We ran DFT-HSE06 on PbS2 [I4/mcm] and found that its volume is 23.7 Å³ per atom. When Ac₃O₄ [I4̄3d] is calculated with DFT-r2SCAN, the volume is 17.2 Å³ per atom. When the (1 1 1) Pt₃Zn₂O₈ surface [P4₃32] is calculated with DFT-r2SCAN (remark: may be polar), the surface energy γ is 0.95 J/m². We ran DFT-HSE06 on Fe₂BaSe₃ [Pm] and found that its computed VBM–CBM gap is 1.97 eV. In the lab, Fe2BaSe3 (Pnma) shows a band gap of 0.25 eV (single crystal, 300 K, optical conductivity onset from reflectivity). When CdAl2GeAs4 [I-42m] is calculated with r2SCAN+rVV10, the compression modulus is 71 GPa. When the (011̄2) Sn₃HgLi₄F₁₈ surface [R3̄] is calculated with r2SCAN+rVV10, the ionization energy is 9.21 eV. When a V_B⁰ center in LaBN₂ [P1̄] (B-rich conditions) is calculated with DFT-r2SCAN, the E_f is 5.83 eV. When V₂Ni₆O₉ [C2/m] is calculated with DFT-HSE06, the computed VBM–CBM gap is 2.92 eV. When Na₂W₂O₇ (sodium ditungstate) [P2₁/c] is calculated with DFT-r2SCAN, the volume is 13.5 Å³ per atom. In the lab, Na2W2O7 (Cmce) shows a volume of 14.36 Å³/atom (diffraction). We ran DFT-r2SCAN on Ce4NiSb4 [P-43m] and found that its enthalpy of formation is -1.23 eV atom⁻¹. When AlAsS₄ [P4̄2c] is calculated with DFT-r2SCAN, the shear modulus of elasticity is 8 GPa and the Young's modulus is 20 GPa. We ran DFT-r2SCAN on NiPt [R-3m] and found that its enthalpy of formation is -0.02 eV atom⁻¹. In the lab, NiPt (P4/mmm) shows a formation enthalpy of -19 kJ/mol, or -0.096 eV/atom (298 K, calorimetry). We ran DFT-r2SCAN on Ni6Ge3Sb [Pmc21] and found that its magnetic moment per atom is 0.00 μ_B/atom. We ran DFT-r2SCAN on Li17Zn15N16 [Cmm2] and found that its enthalpy of formation is -0.39 eV atom⁻¹. When BC9N2 [Cm] is calculated with r2SCAN+U+rVV10, the volume is 9.1 Å³ per atom. We ran DFT-r2SCAN on the (2 0 1) Zn₄CuNi₃ surface [P4/mmm] (spin polarization neglected) and found that its surface energy γ is 1.51 J/m².